Calculated properties

Q: What does r²SCAN give for the (011) surface of Hf3AlC [Cmcm]?
A: The workfunction is 3.73 eV.

In the lab, CdCO3 (R-3c) shows a density of 5.03 g/cm³ (otavite, calculated from X-ray cell).
Task: estimate the optB86b-vdW result for otavite (cadmium carbonate).
Answer: ρ 4.95 g/cm^3 and formation energy ΔEcp relative to the most competing phases -162 meV atom⁻¹

Task: estimate the r2SCAN, for the best-conducting or the mean polarisation result for ScZrNi2Sn2 [R3m] (remark: above a zero of ε1 at 0.87 eV that is too damped to count).
Answer: lowest plasmon excitation energy (polarization-averaged or polarized along the best-conducting direction) 14.95 eV

Q: What does r2SCAN+U+rVV10 give for K3NaFe2O8 [P-3m1]?
A: The net magnetic moment μ is 0.00 Bohr magnetons per atom.

Task: estimate the PBEsol, with HSE06's band energies result for chalcopyrite zinc silicon arsenide.
Answer: weighted electron mobility μ(m*_DOS/me)^(3/2) 190 cm² V⁻¹ s⁻¹, μe ∥ c in a uniaxial crystal 270 cm² V⁻¹ s⁻¹ and valley factor for conduction electrons 1.9

Task: estimate the r²SCAN result for HfZrTi10 [P-6m2].
Answer: cell volume per atom 18.2 Å³/atom

Q: What does r²SCAN give for TiMoN2 [P63/mmc]?
A: The ρ is 7.33 g/cm^3, the formation energy ΔEcp relative to the most competing phases is 202 meV atom⁻¹, the crystal binding energy relative to isolated atoms is 6.01 eV/atom and the DOS(EF) is 0.69 per eV per atom.

Task: estimate the r²SCAN result for YCo2Ga3 [P6/mmm].
Answer: cell volume per atom 15.5 Å³/atom

Task: estimate the r²SCAN result for La4O4SeS2 [Amm2].
Answer: ρ 5.60 g/cm^3, formation energy ΔEcp relative to the most competing phases 2 meV atom⁻¹ and crystal binding energy relative to isolated atoms 6.37 eV/atom

Task: estimate the r²SCAN result for the (112) surface of BaAu2Sn2 [P4/nmm].
Answer: γ_surf 0.63 J/m^2

Task: estimate the Kwant, on bands from HSE06 with spin-orbit coupling result for Ag3Mg2SbO6 [R-3c] (plane: (0 0 1), donors: 10, acceptors: 10, bias: 0.3, permittivity: 2) (remark: with a chosen permittivity of 2).
Answer: tunneling current density at 0.3 V reverse bias 2.6 log₁₀ of A/cm², zero-bias tunnelling resistance-area product R0A -1.4 log₁₀ of Ω cm² and tunnel diode peak current density JP -0.6 log₁₀ of A/cm²

Task: estimate the PBE0 result for ordered Sr0.8Ca0.2O [R-3m].
Answer: net magnetic moment μ 0.00 Bohr magnetons per atom

Experimentally, NdScO3 (Pnma) has a highest zone-centre phonon of 667 cm⁻¹ (295 K, polarized Raman).
Task: estimate the PBE0 result for perovskite neodymium scandate (remark: without LO-TO splitting).
Answer: highest-frequency Γ mode without LO–TO splitting 675 cm⁻¹

Q: What does r²SCAN give for VCo4Be3 [R-3m] (remark: the magnetic order is undecided)?
A: The net magnetic moment μ is 0.00 Bohr magnetons per atom.

Task: estimate the r2SCAN+rVV10 result for stannite-type Cu2ZnGeTe4(001).
Answer: γ_surf 0.52 J/m^2

Q: What does phonons at Γ and the response to a field (r2SCAN) give for Cu2CdSiSe2S2 [Pmn21] (temperature: 600, bands: hse06, carriers: holes, doping: 19)?
A: The zero-frequency dielectric constant ε(0) given to AMSET is 10.0 and the effective phonon energy for polar optical scattering is 25 meV.

Task: estimate the Boltzmann equation in the hybrid HSE06 result for α-quartz-type ferric phosphate (temperature: 300).
Answer: phonon ⟨Γ/ω⟩ at room temperature (HSE06, BTE) 8.06 %

Q: What does r²SCAN give for La5Ni2Cu5 [C2/m]?
A: The hyperbolic bandwidth is 0.00 eV, the CIE 1976 a,b chroma is 4, the lightness L* is 79.5, the a* is 0.00, the CIELAB b* is 4 and the minimum plasma energy over polarizations is 2.45 eV.

Q: What does r²SCAN give for KCuTe2 [P21/c]?
A: The formation enthalpy is -0.53 eV/atom.

Q: What does r2SCAN, intrinsic part, bands filled at 300 K give for pentaniobium trisilicide [I4/mcm]?
A: The spin Hall conductivity (r2SCAN) is -607 ħ/e S/cm.

Q: What does phonons at Γ and the response to a field (r2SCAN+rVV10) give for MgBeTe2 [I-42d]?
A: The zero-frequency dielectric constant ε(0) given to AMSET is 8.1 and the effective phonon energy for polar optical scattering is 42 meV.

Q: What does r²SCAN give for AuInSe2 [R-3m]?
A: The ρ is 7.07 g/cm^3, the formation energy ΔEcp relative to the most competing phases is 54 meV atom⁻¹ and the crystal binding energy relative to isolated atoms is 3.14 eV/atom.

Task: estimate the r²SCAN result for SnVO4 [C2/m].
Answer: ρ 5.56 g/cm^3, formation energy ΔEcp relative to the most competing phases 509 meV atom⁻¹ and crystal binding energy relative to isolated atoms 4.96 eV/atom

Experimentally, AgInS2 (I-42d) has a band gap of 1.9 eV (chalcopyrite, 298 K, low-temperature form).
Q: What does DD-r2SCANH with spin-orbit coupling give for chalcopyrite AIS?
A: The calculated band-gap energy is 1.73 eV.